Compound  Symmetry  System  Functional  Remark  Result  expt.
CsIrSn4  #140  -  r2SCAN  -  magnetic moment per atom 0.00 Bohr magnetons per atom  -
Cu2RhO3  C2/m  -  r2SCAN  the magnetic order is undecided  magnetic moment per atom 0.17 Bohr magnetons per atom  -
MgAu4  #87  -  PBE  -  ΔHf -0.33 eV/atom  -
YMgB  #164  -  r2SCAN  -  ΔHf -0.29 eV/atom  -
FeNi6Ge  #225  -  r2SCAN  -  ΔHf -0.16 eV/atom  -
KLiSe  P4/nmm  -  HSE06  -  calculated minimum direct band gap 3.64 eV  -
MgVReO7  #146  -  r2SCAN+U  -  magnetic moment per atom 0.00 Bohr magnetons per atom  -
YbClF  #129  -  PBE  -  atomic volume 17.9 Å^3/atom  -
Sr2MnSbO6  #12  -  r2SCAN+U  -  atomic volume 12.6 Å^3/atom  -
LaUS3  #62  -  r2SCAN  -  crystal density 6.53 g cm⁻³; signed distance to the hull of all other phases (positive above) -10 meV/atom; cohesive energy of the solid 5.89 eV/atom; electronic density of states at the Fermi level N(EF) 0.16 per eV per atom  -
Li7Co3O8(O2)  #12  -  r2SCAN+U  -  magnetic moment per atom 0.00 Bohr magnetons per atom  -
Tl2Pb(SeO4)2  #166  -  r2SCAN  -  atomic volume 16.5 Å^3/atom  -
LiNi2F5  P-1  -  PBE  -  ΔHf -2.00 eV/atom  -
YInO3  #185  -  r2SCAN  -  crystal density 5.97 g cm⁻³; signed distance to the hull of all other phases (positive above) 4 meV/atom; cohesive energy of the solid 5.87 eV/atom  -
RbAgNi2F6  #123  -  r2SCAN+U  -  crystal density 5.45 g cm⁻³  -
CeCo2Al6  Pmma  -  r2SCAN  -  atomic volume 16.4 Å^3/atom  -
Ba2CoNbO6  Fm-3m  no spin  r2SCAN+U  -  crystal density 6.89 g cm⁻³  -
Cs2CrBr4  #123  -  r2SCAN+U  -  atomic volume 44.1 Å^3/atom  -
LaP5  #11  start: r²SCAN  G0W0@r2SCAN  -  smallest direct quasiparticle gap from G0W0 on top of r2SCAN 1.34 eV; difference between the direct and fundamental band gaps (G0W0 from r2SCAN) 0.92 eV  -
LiBeBO3  #4  -  G0W0@r2SCAN  -  calculated difference between the direct and fundamental G0W0 band gaps without excitonic effects 0.22 eV  -
U3Rh4Ge4  #8  -  r2SCAN  -  ΔHf -0.52 eV/atom  -
Ba4Mn3N6  #60  -  r2SCAN  -  atomic volume 17.2 Å^3/atom  -
BaMg2Sb2  #164  -  HSE06  -  calculated band-gap energy 1.36 eV  -
Tl2Zn2Pt3S6  #166  -  r2SCAN+rVV10  -  ΔHf -0.61 eV/atom  -
CsTaI6  P-31c  -  HSE06  -  calculated band-gap energy 1.84 eV  -
Tl7Ni2F11  #44  -  r2SCAN+U  -  ΔHf -2.02 eV/atom  -
P2Te3  Cm  -  r2SCAN+rVV10  -  atomic volume 28.6 Å^3/atom  -
B1 RbBr  -  -  HSE06  -  calculated band-gap energy 5.53 eV  band gap = 7.4 eV (rocksalt)
calcite-type VBO3  #167  transition: Curie  r2SCAN+U fit to orders, Monte Carlo  -  TC from Jij fitted to energies of spin configurations 57 K  Curie temperature = 32.5 K (calcite type)
TiRu2Be  Fm-3m  -  r2SCAN  -  crystal density 8.48 g cm⁻³; cohesive energy of the solid 5.70 eV/atom; electronic density of states at the Fermi level N(EF) 1.13 per eV per atom  -
ordered K1.5Na0.5RuO4  #164  -  r2SCAN  -  atomic volume 16.5 Å^3/atom  -
ilmenite-type MgSiO3  -  -  r2SCAN  -  G 134 GPa; Young's modulus E 333 GPa  shear modulus = 131 GPa (single crystal, Brillouin spectroscopy); MgSiO3 (phase not stated): Young's modulus = 90 GPa (ceramic)